Simulation summary

Crystal & Symmetry & Case & observed & Method & Remark & Result \\
\hline
cubic BP & - & - & volume = 11.68 Å³/atom (diffraction) & HSE06+D3 & - & volume 11.3 A^3/atom \\
β-SrCN2 & R-3m & - & - & BLYP & - & calculated band gap E$_g$ 3.13 eV \\
hexagonal WC & - & - & bulk modulus = 397 GPa (powder, synchrotron XRD in a diamond anvil cell) & RPBE & - & incompressibility 374 GPa \\
demicheleite-(Cl) (BiSCl) & - & - & formation enthalpy = -207.5 kJ/mol (powder, 298 K, decomposition pressure measurements) & r²SCAN+rVV10 & - & E$_f$ -0.83 eV/atom \\
orthorhombic FeSi$_2$ & - & - & volume = 12.54 Å³/atom (diffraction) & optB86b-vdW & - & volume 12.4 A^3/atom \\
cubic spinel CdCr$_2$O$_4$ & - & - & - & HSE06+D3 & - & spin moment at the Cr site 2.46 μ_B \\
La$_3$CuO$_2$S$_3$ & Pnma & on the r2SCAN structure & - & HSE06 with spin-orbit coupling & - & calculated band gap E$_g$ 1.82 eV \\
K$_2$B$_4$O$_7$ & P$\bar{1}$ & - & - & r²SCAN0 & - & calculated E$_g$^dir 7.76 eV \\
double perovskite Cs$_2$NaFeCl$_6$ & - & on the r2SCAN+U+rVV10 structure & optical gap = 2.48 eV (at 90 K, by optical absorption, on a single crystal) & B3LYP & - & calculated band gap E$_g$ 3.18 eV \\
CdSiO3 & P21/c & - & formation enthalpy = -1189 kJ/mol, or -2.465 eV/atom (monoclinic, 298 K) & rVV10 & - & E$_f$ -2.24 eV/atom \\
phenakite-type Li$_2$MoO$_4$ & - & - & static permittivity = 5.61 (rhombohedral, ceramic, microwave frequency, 95.7% dense, cold sintered) & r2SCAN & - & static dielectric constant κ 5.1 \\
CuH & P6$_3$mc & - & - & PBEsol & - & elastic constant C$_{33}$ 173 GPa; elastic constant C$_{44}$ 37.4 GPa; elastic constant C$_{66}$ 33.4 GPa \\
Mn3O4 & I41/amd & - & a = 8.14 Å (α, hausmannite, tetragonal, large F-centred cell, approximate, X-ray diffraction) & PBE0 & - & unit-cell edge length a 5.744 Å; unit cell dimension c 9.525 Å \\
Sm$_2$Ti$_2$O$_5$S$_2$ & I4/mmm & on the r2SCAN structure & band gap = 2.0 eV & HISS & 4f levels left out & calculated band gap E$_g$ 2.49 eV \\
melilite-type Sr$_2$MgSi$_2$O$_7$ & - & on the r2SCAN structure & optical gap = 7.29 eV (powder, 10 K, host exciton peak in synchrotron VUV excitation spectrum) & G0W0 from PBE & - & calculated band gap E$_g$ 7.42 eV \\
cattierite (CoS$_2$) & - & - & a = 5.535 Å & r²SCANh & - & unit-cell edge length a 5.553 Å \\